DFT results

PBE predicts that zinc-blende aluminum phosphide has a cell parameter a of 5.511 Å, a ρ of 2.299 g/cm³, an avg. NN distance rNN of 2.387 Å and a minimum Al–neighbor distance d_min of 2.387 Å. Measurements on it find a = 5.46 Å (300 K) and a density of 2.42 g/cm³.
rigid-ion Morse (force field) predicts that rhombohedral Mg₂TiSiO₆ (R3, No. 146) has a polycrystalline shear modulus in the Voigt-Reuss-Hill approximation of 79.08 GPa, a VRH Young's modulus of 206.5 GPa, a C11 of 347.5 GPa, a C12 of 148.1 GPa, a C13 of 80.40 GPa and a C33 of 299.1 GPa.
PBEsol predicts that orthorhombic La₃NbO₇ (Cmcm, No. 63) (uniaxially strained by -2.4% along [100]) has a hole eff. mass (directional harmonic avg.) of 2.325 m₀.
PBEsol gives trigonal CsVMo₂O₈ (P3̄m1, No. 164) (P = 8 GPa) a V/N of 15.5 A^3/atom. When CsVMo2O8 (P-3m1) at ambient pressure is measured, the volume is 18.45 Å³/atom (diffraction).
r2SCAN gives Na3As-type rubidium antimonide a ρ of 3.175 g/cm³, an avg. NN distance rNN of 3.713 Å, a cell parameter a of 6.370 Å, a lattice constant c of 11.26 Å and an average distance from the Rb site to its first coordination shell of 4.037 Å. Measurements on it find a = 6.29, c = 11.17 Å (Na3As type). Measurements on Rb3Sb (cubic) find a density of 3.64 g/cm³ (X-ray density).
HSE03 predicts that rhombohedral CoNi₂WO₆ (R3, No. 146) (P = 4 GPa) has a largest local magnetic moment (spin contribution) of 2.653 Bohr magnetons.
PBE0@PBE predicts that 2H-silicon carbide (P6₃mc, No. 186) ((101̄0) plane strained biaxially by +2.4%, remaining dimensions unchanged) has a calculated energy gap of 3.72 eV. In experiments on unstrained SiC (2H, P63mc), the band gap is 3.2 eV.
LDA predicts that monoclinic ScTaPb₂Ge₂ (C2, No. 5) ((100) in-plane biaxial strain of +3%) has a calculated energy gap of 0.00 eV.
PBE gives monoclinic Pb₃Si₄Ge₇ (Cm, No. 8) (in the unit cell of Sn₃Si₄Ge₇) a mean density of states in a window of roughly ±0.4 eV centred on EF of 0.109 states/eV per atom.
r2SCAN gives MgZnHf2O6 (R3) (+0.5% biaxial strain in the (11-20) plane) an energy relative to the unstrained structure of 0.493 meV per atom and a half-trace of the in-plane stress tensor (compression negative) of 1.571 GPa.
PBE gives TiVO4 (Cmmm) (remark: doubtful: the average over energy may be far from the value at the Fermi level itself, and can even change the other way) a mean density of states in a window of roughly ±0.2 eV centred on EF of 0.488 states/eV per atom.
PBEsol gives Au3Ag5Sn8 (Pm) a ρ of 9.611 g/cm³, an avg. NN distance rNN of 2.798 Å, a cell parameter a of 7.443 Å, a unit cell dimension b of 4.361 Å, a lattice constant c of 11.07 Å and a cell angle beta (conventional cell) of 90.14 degrees.
rev-vdW-DF2 gives rhombohedral AsBN₂ (R3m, No. 160) a V/N of 12.3 A^3/atom.
PBEsol predicts that rhombohedral Ge₃Si₁₁ (R3m, No. 160) has a C33 of 180.4 GPa, a C44 of 53.83 GPa, a ν (Hill average) of 0.214, a hardness (Vickers, empirical estimate) of 9.049 GPa, a longitudinal sound speed in the polycrystalline material of 7.429 km s⁻¹ and a shear sound speed (polycrystalline) of 4.481 km s⁻¹.
SCAN predicts that a sheet of MoSe2 (+1% uniaxial strain along a shortest lattice vector) has an E_vac − E_CBM of 4.03 eV.
LDA gives t-zirconia a V/N of 10.8 A^3/atom. Experimentally, ZrO2 (P42/nmc) has a volume of 11.13 Å³/atom (diffraction).
PBEsol predicts that cubic Be₄TeSe₃ (P4̄3m, No. 215) has a V/N of 18.2 A^3/atom.
GW (G₀W₀@PBEsol) gives rhombohedral PbSnO₃ (lead metastannate) (R32, No. 155) a calculated energy gap of 2.25 eV. Experimentally, PbSnO3 (Fd-3m) has a band gap of 2.8 eV (powder, UV-vis diffuse reflectance).
RPBE gives rhombohedral TaGe₂Sb (R3m, No. 160) a mean density of states in a window of roughly ±0.2 eV centred on EF of 0.656 states/eV per atom and an average band velocity magnitude at EF of 3.450 10⁵ m/s.
PBE gives rhombohedral SiGe (R3̄m, No. 166) ((0001) in-plane biaxial strain of -1%) a strain perpendicular to the (0001) plane of 0.383 %.
PET-OMat-S (machine-learned potential) gives tetragonal Li₂TaTe₂ (P4̄m2, No. 115) (remark: doubtful: it relaxed to a cell whose proportions differ from the given one's by over 8%) a min. optical phonon freq. at Γ (imag. as negative) of 60.25 cm^-1.
PBEsol gives tetragonal Hf₃ZrO₈ (P4̄m2, No. 115) ((100) in-plane biaxial strain of -0.75%) a calculated minimum direct band gap of 4.303 eV.
PBE predicts that tetragonal RbYCr₂O₆ (P4/mmm, No. 123) (uniaxially strained by -1.2% along [100]) has a DOS at EF of 0.352 states/eV per atom, a near-EF spin polarization of 100 %, a largest local magnetic moment (spin contribution) of 1.604 Bohr magnetons, an energy relative to the unstrained structure of 0.978 meV per atom and a uniaxial tensile stress (negative in compression) of -2.343 GPa.
r2SCAN predicts that orthorhombic ZrNbW₂N₄ (Pmm2, No. 25) ((001) in-plane biaxial strain of -0.5%) has a longest N bond length in the first coordination shell of 2.283 Å and a strain perpendicular to the (001) plane of 0.342 %.